First-principles data

At the HSE06@PBE level, KNaMgF4 (space group I4mm) (-1.2% biaxial strain in the (001) plane) shows a theoretical band gap of 8.46 eV. At the LDA level, Cd4HgSe5 (space group I-4m2) (+3% biaxial strain in the (100) plane, other dimensions held) shows a total energy per atom referenced to zero strain of 18.94 meV per atom and an average in-plane stress (σxx + σyy)/2 (tensile > 0) of 3.379 GPa. Experiment gives AuSn (P63/mmc) a volume of 22.35 Å³/atom (diffraction). At the PET-MAD-S 1.6 (machine-learned potential) level, AuSn (space group Pnma) shows a cell volume per atom of 22.3 A^3/atom. At the PBE level, CuIn (space group R-3m) (at 20 GPa) shows a D(E) averaged from about 0.2 eV below to about 0.2 eV above EF of 0.333 states/eV per atom and a mean Fermi speed of 11.73 10⁵ m/s. At the r2SCAN level, ThReB4 (space group Cmmm) (+2% biaxial strain in the (001) plane) shows a D(E) averaged from about 0.4 eV below to about 0.4 eV above EF of 0.253 states/eV per atom, a total energy per atom referenced to zero strain of 14.06 meV per atom and an average in-plane stress (σxx + σyy)/2 (tensile > 0) of 9.708 GPa. According to SevenNet-0 (machine-learned potential), YMoPt2 (space group Amm2) (remark: doubtful: it relaxed to a cell whose proportions differ from the given one's by over 8%) has a lowest zone-centre optic mode frequency (negative when imaginary) of 69.03 cm⁻¹. At the PBEsol level, Cd3HgS4 (space group Pm) shows a mean distance d_avg of the 4 nearest atoms from the S site of 2.528 Å. At the PBE level, GeTi2O6 (space group C2) shows a static εr of 7.3. At the PBE level, Ga3AlAs4 (space group P3m1) (+0.75% uniaxial strain along [0001]) shows a cell volume per atom of 23.8 A^3/atom. At the SevenNet-0 (machine-learned potential) level, AuAlTe2 (space group P3m1) (remark: without LO-TO splitting) shows a maximum zone-center phonon frequency (no LO-TO splitting) of 307 cm⁻¹. At the MACE-MPA-0 (machine-learned potential) level, TiZr2Ta5Si4 (space group Cmm2) shows a lowest zone-centre optic mode frequency (negative when imaginary) of 71.97 cm⁻¹. At the PBE+U level, MgZnGa4O8 (space group F-43m) shows a direction-averaged hole mass mh (harmonic mean) of 2.228 m_0. According to WC, Cs2ClBr (space group R-3m) has a theoretical band gap of 4.62 eV. According to PBEsol, Y2RhZn (space group P4/mmm) (+3% biaxial strain in the (001) plane) has an average in-plane stress (σxx + σyy)/2 (tensile > 0) of 3.660 GPa. In experiments on Ti2AlC (P63/mmc), the band gap is 0 eV (MAX phase, a metal, no gap). At the LDA level, Ti2AlC MAX phase (space group P63/mmc) shows a theoretical band gap of 0.00 eV. According to PET-MAD-S 1.6 (machine-learned potential), Au2ZnGeS4 (space group I-42m) has a lowest zone-centre optic mode frequency (negative when imaginary) of -58.95 cm⁻¹.